Computed values

[MACE-MPA-0 (machine-learned potential)] Ag2ZnGa2 in P-3m1: lowest optical-branch frequency at the BZ center (negative for an imaginary mode) = 47.32 cm⁻¹
[hybrid DFT (HSE06)] Hf1 O4 Sr2 in Pbam, biaxial ε∥ = -1.5%, (001) plane: V/N = 14.5 Å^3/atom
[DFT (PBEsol)] Al1 B4 Mo1 in P6/mmm, -2.4% strain along [1-100], no Poisson relaxation: average DOS within approximately ±0.2 eV of the Fermi level = 0.364 states/eV per atom, strain energy per atom = 9.487 meV per atom, applied uniaxial stress (σ > 0 for tension) = -15.14 GPa
[AM05] N1 Nb1 in Cm: V/N = 11.8 Å^3/atom; vs observed: N1 Nb1 (Fm-3m): volume 10.57 Å³/atom (diffraction)
[B3LYP] Ge1 Si3 Sn2 in I-4m2, biaxial ε∥ = +1%, (001) plane: calculated band-gap energy = 1.07 eV
[hybrid DFT (HSE06)] ordered Ga0.4Al0.6As in Cm: enthalpy of formation = -0.56 eV/atom
[PET-OMAD-S (machine-learned potential)] Al1 As2 Ga2 P1 in I-4m2, biaxial ε∥ = +1.6%, (001) plane: strain energy per atom = 3.460 meV per atom, mean biaxial stress (tension positive) = 1.566 GPa
[SOGGA] SrMgZn2Ge2 in P-3m1, -2.4% biaxial strain in the (0001) plane, other dimensions held: average DOS within approximately ±0.2 eV of the Fermi level = 0.192 states/eV per atom, strain energy per atom = 13.54 meV per atom, mean biaxial stress (tension positive) = -4.886 GPa
[DFT (r2SCAN)] Ca3MgPBiI2 in Pm: lowest optical-branch frequency at the BZ center (negative for an imaginary mode) = 46.57 cm⁻¹
[DFT (PBEsol)] Ba2ScAuO6 in Fm-3m, on the lattice of Ba2YAuO6: calculated lowest direct bandgap = 1.199 eV
[MACE-MPA-0 (machine-learned potential)] Al3 Ga1 N2 Sb2 in Cmm2: lowest optical-branch frequency at the BZ center (negative for an imaginary mode) = -75.90 cm⁻¹
[DFT (r2SCAN)] Hf2 N4 Nb1 Ti1 in P3m1: average DOS within approximately ±0.2 eV of the Fermi level = 0.375 states/eV per atom
[r2SCAN+rVV10] WMo3Se8 in P-6m2, +0.75% uniaxial strain along [11-20]: strain energy per atom = 0.627 meV per atom, applied uniaxial stress (σ > 0 for tension) = 1.288 GPa
[DFT (r2SCAN)] RuGe in Pm-3m: V/N = 13.6 Å^3/atom
[SCAN] ordered MoSi0.5Ge1.5 in C2: average DOS within approximately ±0.2 eV of the Fermi level = 0.203 states/eV per atom
[SevenNet-l3i5 (machine-learned potential)] As1 Au1 La1 in P63/mmc (remark: doubtful: it relaxed to a cell whose proportions differ from the given one's by over 8%): V/N = 24.0 Å^3/atom
[DFT (PBEsol)] Cs4 K2 Rb2 S3 Se1 in Fmm2: enthalpy of formation = -1.05 eV/atom
[optB86b-vdW] Mo1 S3 Sn2 Te3 in P3m1: enthalpy of formation = -0.26 eV/atom
[r2SCAN+rVV10] F in C2/m, at 4.5 GPa: V/N = 10.6 Å^3/atom
[DFT (r2SCAN)] CsKAg2Te2 in P-3m1: V/N = 34.7 Å^3/atom
[DFT (PBEsol)] N2 Ta1 Ti1 in Pmn21: lowest optical-branch frequency at the BZ center (negative for an imaginary mode) = 69.96 cm⁻¹
[DFT-LDA] Ca1 O6 Sn1 Ti2 in Amm2: directionally averaged hole effective mass (harmonic mean) = 1.015 mₑ, arithmetic mean of the Voigt and Reuss shear moduli = 50.45 GPa, Young's modulus E in the Hill approximation = 129.6 GPa, isotropic Poisson ratio (VRH) = 0.284, longitudinal sound velocity vl (polycrystalline) = 5.894 km/s
[hybrid DFT (HSE06)] ZrZn2 in P63/mmc: average DOS within approximately ±0.2 eV of the Fermi level = 0.274 states/eV per atom
[rev-vdW-DF2] pyrite-type SiAs2: average DOS within approximately ±0.4 eV of the Fermi level = 0.204 states/eV per atom